{"formula": "LiCuSO4", "sg": "I-4", "xc": "r²SCAN", "calculated band gap [eV]": 2.08}
{"formula": "beta-acetonitrile (MeCN)", "case": "pressurized to 3 GPa", "xc": "evGW0@r2SCAN", "calculated band gap [eV]": 10.21}
{"formula": "AlPt2Mn", "sg": "Cmmm", "case": "ε_biax = +3% in the (010) plane", "xc": "HSE", "remark": "not the ground state", "calculated band gap [eV]": 0.00}
{"formula": "FeCoPd4Ni5", "sg": "Cm", "case": "-1.5% biaxial strain in the (001) plane", "xc": "HSE", "calculated band gap [eV]": 0.00}
{"formula": "C28H32CdO9", "sg": "C2", "case": "at 1.5 GPa", "xc": "DD-RSH-CAM+SOC", "calculated band gap [eV]": 5.14}
{"formula": "Al2PdFe", "sg": "P4/mmm", "case": "keeping the FeNiAl2 lattice", "xc": "HSE", "calculated band gap [eV]": 0.00}
{"formula": "Al2B2N3As", "sg": "P3m1", "xc": "HSE", "calculated band gap [eV]": 0.00}
{"formula": "carbon dioxide phase III", "xc": "LDA", "calculated band gap [eV]": 6.39}
{"formula": "TaSe2 (tantalum diselenide)", "sg": "Fmm2", "case": "+2% equibiaxial strain in (010), other strain components zero", "xc": "LDA", "calculated band gap [eV]": 0.00, "expt.": "unstrained TaSe2 (P63/mmc): band gap = 0 eV (a metal, no gap)"}
{"formula": "In2Se (indium(I) selenide)", "sg": "Fmm2", "case": "pressurized to 6 GPa", "xc": "HSE", "calculated band gap [eV]": 0.00}
{"formula": "TmKO2", "sg": "R-3m", "xc": "r²SCAN", "calculated band gap [eV]": 0.00}
{"formula": "SbAs3Te6", "sg": "P2_1/m", "case": "ε_biax = +1.2% in the (001) plane", "xc": "r2SCAN0", "calculated band gap [eV]": 1.42}
{"formula": "SnZrPb2O6", "sg": "Pmm2", "case": "ε_biax = +2% in the (001) plane", "xc": "DD-RSH-CAM", "remark": "doubtful: the k-points may have missed a band edge, or a crossing of bands", "calculated band gap [eV]": 4.52}
{"formula": "Rb3Ag3As2", "sg": "R-3m", "xc": "PBE0@PBE", "calculated band gap [eV]": 2.63}
{"formula": "Ba6SnO8", "sg": "Fm-3m", "xc": "HSE", "calculated band gap [eV]": 2.91}
{"formula": "cubic Cu5Lu", "case": "keeping the UCu5 lattice", "xc": "r2SCAN-L", "calculated band gap [eV]": 0.00}
{"formula": "CdB2O4 (cadmium metaborate)", "sg": "I4/m", "xc": "GGA-PBEsol", "calculated band gap [eV]": 2.65}
{"formula": "SnGeSc4Se8", "sg": "R3m", "xc": "mBJ", "calculated band gap [eV]": 1.08}
{"formula": "Al4AgCo3", "sg": "P3m1", "case": "keeping the Co3CuAl4 lattice", "xc": "r²SCAN", "calculated band gap [eV]": 0.00}
{"formula": "Ga6Ni2Co3Rh", "sg": "I4/mmm", "case": "+3% equibiaxial strain in (110), other strain components zero", "xc": "HSE", "calculated band gap [eV]": 0.00}
{"formula": "Li3AsO4 (lithium arsenate)", "sg": "P-43n", "xc": "HSE", "calculated band gap [eV]": 5.97}
{"formula": "CuUP2", "sg": "I4/mmm", "xc": "HSE", "calculated band gap [eV]": 0.00}
{"formula": "V3Se", "sg": "I-42m", "case": "+4.5% strain along [001], no Poisson relaxation", "xc": "HSE", "calculated band gap [eV]": 0.00}
{"formula": "BaMnS2O8", "sg": "R-3", "xc": "HSE", "calculated band gap [eV]": 6.31}